At the PBEsol level, Mg2Y [P6/mmm] shows a C13 of 18.05 GPa, a C33 of 69.72 GPa, a C44 of 14.63 GPa, a polarization-averaged intraband plasma energy of 4.396 eV, a ħω_p,ab of 3.896 eV and a free-carrier plasma energy in the c direction of 5.255 eV. At the HSE06 level, tetragonal SrTiO3 [I4/mcm] (remark: without LO-TO splitting) shows a maximum zone-center phonon frequency (no LO-TO splitting) of 856 1/cm. In the lab, SrTiO3 (cubic perovskite, Pm-3m) shows a highest zone-centre phonon of 546.1 cm⁻¹ (single crystal, 300 K, FTIR reflectivity).